Computed values

Cu3Au-type PdCu₃ (initialized in form 2 of P4/mmm) was studied in PBE, where its formation energy equals -0.10 eV per atom. InH₂F (P4/mmm) was studied in r2SCAN, where its volume equals 15.1 Å³ per atom. rutile FeF₂ (P4₂/mnm) (+1% uniaxial strain parallel to [100]) was studied in PBE, where its largest spin moment on one atom equals 3.603 μB, its energy relative to the unstrained cell equals 0.120 meV/atom and its uniaxial stress, positive in tension equals 0.453 GPa. Measurements on unstrained FeF2 (rutile, P42/mnm) find an ordered moment of 3.93 μB (single crystal, for Fe, high-energy nonresonant magnetic x-ray diffraction). Within PBE, Ge₅Si₇ (P3m1) is found to have a bulk modulus of 76 GPa.